According to SevenNet-l3i5 (machine-learned potential), Cu2Ag6In (Immm) has an incompressibility of 91 GPa.
At the r2SCAN+rVV10 level, Ag₂Sb₂MnSe₆ (C2/m, monoclinic) (cell parameters taken from Ag₂Sb₂MnS₆) shows a magnetic moment per atom of 0.38 μB per atom.
At the r²SCAN level, Ga₄NP₂As (P3m1, trigonal) shows a crystallographic density Dx of 4.806 g/cm3, an average nearest-neighbor distance of 2.226 Å, a cell parameter a of 3.734 Å, a c-axis length of 12.30 Å and a Ga-site bond distance averaged over the first neighbor shell of 2.291 Å.
Experiment gives PtSbS (P213) a band gap of 0 eV (a metal, no gap). At the GGA-PBEsol level, PtSbS (P213) shows a theoretical electronic band gap of 0.00 eV.
According to PET-OMat-S (machine-learned potential), Ir₂RhSe₈ (P-1, triclinic) has a mean atomic volume of 20.1 Å³/atom.
According to GGA-PBEsol, Pd₃Co (P6₃/mmc, hexagonal) has a mean atomic volume of 13.8 Å³/atom.
At the SevenNet-l3i5 (machine-learned potential) level, AZTS (Ama2, orthorhombic) shows a mean atomic volume of 23.8 Å³/atom.
At the r2SCAN+D3(BJ) level, Sr₂MoCdO₆ (Fm-3m, cubic) (remark: doubtful) shows a harmonic mean of the directional hole effective masses of 0.621 m0.